Benchmark for hexagonal Na3Bi (P63/mmc)

Formation energy. Calculations give -0.396 eV/atom with SevenNet-l3i5 (machine-learned potential), -0.49 eV/atom with the RPA on formation and cohesion (on PBEsol's orbitals), -0.495 eV/atom with r2SCAN+rVV10, -0.386 eV/atom with PBE, -0.432 eV/atom with LDA, -0.37 eV/atom with PET-OMat-S (machine-learned potential), -0.51 eV/atom with r2SCAN, -0.408 eV/atom with PET-MAD-S 1.6 (machine-learned potential), -0.385 eV/atom with MACE-MPA-0 (machine-learned potential), -0.456 eV/atom with HSE06, -0.386 eV/atom with PET-OMAD-S (machine-learned potential) and -0.382 eV/atom with PBEsol. In the lab it is -191 kJ/mol, or -0.494 eV/atom (formation enthalpy), -190.5 kJ/mol, or -0.4936 eV/atom (formation enthalpy), -180 kJ/mol, or -0.46 eV/atom (formation enthalpy, powder, experimental enthalpy quoted from thermochemical tables) and -45.5 kcal/mol, or -0.493 eV/atom (formation enthalpy, hexagonal, 298 K).

Lattice constant a. Calculations give 6.951 Å with r2SCAN, 5.472 Å with PBE and 5.409 Å with PBEsol. Measurements give 5.45 Å (Na3As type), 5.459 Å (Na3As type), 5.448 Å (X-ray diffraction) and 5.46 Å (DO18).

Density. Calculations give 3.81 g/cm³ with r2SCAN+rVV10, 3.775 g/cm³ with r2SCAN, 3.786 g/cm³ with PBEsol, 3.64 g/cm³ with PBE and 3.75 g/cm³ with HSE06. Experiment gives 3.7 g/cm³ (hexagonal, calculated density).

Lattice constant c. Calculations give 9.624 Å with PBEsol, 5.601 Å with r2SCAN and 9.732 Å with PBE. Experiment gives 9.674 Å (hexagonal) and 9.655 Å (X-ray diffraction).